[DFT-PBEsol] molybdenum: elastic constant C44 = 107.3 GPa, Poisson's ratio (Hill average) = 0.304, longitudinal speed of sound in a polycrystal = 6.541 km/s, transverse speed of sound in a polycrystal = 3.469 km/s, elastic Debye temperature = 464.7 K; vs experiment: C44 109 GPa (body-centered cubic, quoted earlier experiment), Poisson's ratio 0.293 (fiber), longitudinal speed of sound 6.3 km/s, transverse speed of sound 3.35 km/s (polycrystal, 295 K), Debye temperature 440 K (calorimetric, isotope 100Mo, reprocessed to remove carbon, steady-state calorimetry)
[PET-MAD-S 1.6 (machine-learned potential)] trigonal TiAl5 (P-3m1): elastic constant C44 = 14.14 GPa, Poisson's ratio (Hill average) = 0.378, longitudinal speed of sound in a polycrystal = 6.155 km/s, transverse speed of sound in a polycrystal = 2.722 km/s, elastic Debye temperature = 361.7 K
[DFT (LDA)] rocksalt zirconium mononitride (Fm-3m): elastic constant C44 = 126.8 GPa, Poisson's ratio (Hill average) = 0.252, longitudinal speed of sound in a polycrystal = 8.222 km/s, transverse speed of sound in a polycrystal = 4.732 km/s, elastic Debye temperature = 690.6 K; vs experiment: C44 138 GPa (rock salt), Poisson's ratio 0.22 (sound velocity), Debye temperature 515 K (calorimetric)
[DFT-r2SCAN] B2 CoAl (Pm-3m): elastic constant C44 = 161.6 GPa, Poisson's ratio (Hill average) = 0.249, longitudinal speed of sound in a polycrystal = 7.467 km/s, transverse speed of sound in a polycrystal = 4.319 km/s, elastic Debye temperature = 637.2 K; vs experiment: Debye temperature 630 K (calorimetric, adiabatic low-temperature calorimetry)
[MACE-MPA-0 (machine-learned potential)] rutile TiO2 (P42/mnm): elastic constant C44 = 109.0 GPa, Poisson's ratio (Hill average) = 0.278; vs experiment: C44 124 GPa (rutile, 298 K), Poisson's ratio 0.277 (rutile, single crystal, 298 K, Hill average from single-crystal constants, ultrasonic pulse)
[DFT-r2SCAN] PbO (P42/mmc): elastic constant C44 = 22.61 GPa, Poisson's ratio (Hill average) = 0.397, longitudinal speed of sound in a polycrystal = 3.028 km/s, transverse speed of sound in a polycrystal = 1.252 km/s, elastic Debye temperature = 156.2 K
[MACE-MPA-0 (machine-learned potential)] Sr4Al2TaNbO12 (I4/mmm): elastic constant C44 = 99.20 GPa
[SevenNet-l3i5+D3(BJ) (machine-learned potential)] hexagonal YAlN2 (P-6m2): elastic constant C44 = 94.11 GPa, Poisson's ratio (Hill average) = 0.362
[SevenNet-0 (machine-learned potential)] trigonal Mo4AlCP2 (P-3m1): elastic constant C44 = 49.50 GPa, Poisson's ratio (Hill average) = 0.390, longitudinal speed of sound in a polycrystal = 6.159 km/s, transverse speed of sound in a polycrystal = 2.620 km/s, elastic Debye temperature = 363.6 K
[DFT-PBE] trigonal InAl2NP2 (P3m1) (remark: doubtful): elastic constant C44 = 34.58 GPa, Poisson's ratio (Hill average) = 0.321, Vickers hardness (empirical estimate) = 5.246 GPa, longitudinal speed of sound in a polycrystal = 6.071 km/s, transverse speed of sound in a polycrystal = 3.119 km/s, elastic Debye temperature = 390.0 K
[GFN1-xTB (tight binding)] gallium(III) nitride: elastic constant C44 = 42.49 GPa, Poisson's ratio (Hill average) = 0.270, Vickers hardness (empirical estimate) = 7.989 GPa, longitudinal speed of sound in a polycrystal = 5.598 km/s, transverse speed of sound in a polycrystal = 3.140 km/s, elastic Debye temperature = 443.0 K; vs experiment: C44 105 GPa (298 K), Poisson's ratio 0.23 (wurtzite), microindentation hardness 10.2 GPa (wurtzite), longitudinal speed of sound 8 km/s (wurtzite), transverse speed of sound 4.44 km/s (from the single-crystal elastic constants), Debye temperature 600 K (wurtzite)
[DFT-r2SCAN] platinum: elastic constant C44 = 63.22 GPa, Poisson's ratio (Hill average) = 0.406, longitudinal speed of sound in a polycrystal = 4.056 km/s, transverse speed of sound in a polycrystal = 1.617 km/s, elastic Debye temperature = 219.6 K; vs experiment: C44 76 GPa (fcc), Poisson's ratio 0.39, longitudinal speed of sound 4075 m/s (fcc), transverse speed of sound 1730 m/s (293 K), Debye temperature 240 K (fcc)
[PET-OMat-S (machine-learned potential)] trigonal Ga2InB3N6 (P3m1): elastic constant C44 = 90.61 GPa
[PET-OMat-S (machine-learned potential)] CuAu-type InGaP2: elastic constant C44 = 48.41 GPa, Poisson's ratio (Hill average) = 0.266, Vickers hardness (empirical estimate) = 5.631 GPa, longitudinal speed of sound in a polycrystal = 5.186 km/s, transverse speed of sound in a polycrystal = 2.930 km/s, elastic Debye temperature = 338.4 K
[EAM (force field)] tetragonal Mg3PdCu8 (P-4m2): elastic constant C44 = 45.44 GPa
[GFN1-xTB (tight binding)] wurtzite InAs (P63mc): elastic constant C44 = 11.18 GPa, Poisson's ratio (Hill average) = 0.378, Vickers hardness (empirical estimate) = 2.124 GPa, longitudinal speed of sound in a polycrystal = 3.580 km/s, transverse speed of sound in a polycrystal = 1.585 km/s, elastic Debye temperature = 175.1 K; vs experiment: InAs (F-43m): Poisson's ratio 0.3, Knoop hardness 330 kgf/mm² (298 K), longitudinal speed of sound 4.2 km/s, transverse speed of sound 2.35 km/s, Debye temperature 249 K (bulk value)
[PET-OMat-S (machine-learned potential)] tetragonal TiSi2C3 (I-4m2): elastic constant C44 = 43.31 GPa
[PET-OMat-S (machine-learned potential)] trigonal GaIn2Sb3 (P3m1): elastic constant C44 = 16.19 GPa
[PET-OMAD-S (machine-learned potential)] Al3AsSb2 (P3m1): elastic constant C44 = 25.92 GPa
[MACE-MPA-0 (machine-learned potential)] rhombohedral ScBi2AlO6 (R3) (remark: doubtful: it relaxed to a cell whose proportions differ from the given one's by over 8%): elastic constant C44 = 4.93 GPa, Poisson's ratio (Hill average) = 0.223
[DFT-r2SCAN] tetragonal rutile stannic oxide, Pnnm starting model: elastic constant C44 = 99.51 GPa, energy relative to the rutile structure = 0.000 meV/atom; vs experiment: C44 103 GPa (single crystal, ultrasonic pulse superposition)
[MACE-MPA-0 (machine-learned potential)] rhombohedral InB6P2Sb5 (R3m): elastic constant C44 = 3.80 GPa, Poisson's ratio (Hill average) = 0.364
[PET-OMat-S (machine-learned potential)] tetragonal WO2Te (P4/mmm): elastic constant C44 = 24.15 GPa
[MACE-MPA-0+D3(BJ) (machine-learned potential)] hexagonal SnMoS4 (P-6m2): elastic constant C44 = 9.63 GPa, Poisson's ratio (Hill average) = 0.287